## γ-TaNO, -2.4% biaxial strain in the (001) plane
r2SCAN+D3(BJ) results
remark: without LO-TO splitting
highest phonon wavenumber at q = 0 (without LO–TO splitting): 1026 cm^-1
measured: unstrained TaNO (P21/c): highest zone-centre phonon 835 cm⁻¹ (powder, Raman at ambient conditions)

## SiSSe (Ima2, orthorhombic)
DFT-LDA results
remark: doubtful: it relaxed to a cell whose proportions differ from the given one's by over 8%; without LO-TO splitting
highest phonon wavenumber at q = 0 (without LO–TO splitting): 582 cm^-1

## LiKSSe$_{4}$ (I$\bar{4}$, tetragonal)
DFT (r2SCAN) results
remark: without LO-TO splitting
highest phonon wavenumber at q = 0 (without LO–TO splitting): 416 cm^-1

## ScInAl$_{2}$O$_{6}$ (P$\bar{3}$m1, trigonal), at 8 GPa
DFT (r2SCAN) results
remark: without LO-TO splitting
highest phonon wavenumber at q = 0 (without LO–TO splitting): 840 cm^-1

## VGe$_{2}$ (P6$_{2}$22, hexagonal), on the lattice of TiGe2
hybrid DFT (HSE06) results
remark: doubtful; without LO-TO splitting
highest phonon wavenumber at q = 0 (without LO–TO splitting): 235 cm^-1

## TiNBr (R$\bar{3}$m, rhombohedral)
HSE06+D3(BJ) results
remark: without LO-TO splitting
highest phonon wavenumber at q = 0 (without LO–TO splitting): 682 cm^-1

## Cu$_{2}$ZrP$_{2}$ (P$\bar{3}$m1, trigonal), +4.5% uniaxial strain along [0001]
DFT (PBEsol) results
remark: without LO-TO splitting
highest phonon wavenumber at q = 0 (without LO–TO splitting): 340 cm^-1

## RbReCl$_{6}$ (R$\bar{3}$, rhombohedral)
SevenNet-0 (machine-learned potential) results
remark: without LO-TO splitting
highest phonon wavenumber at q = 0 (without LO–TO splitting): 329 cm^-1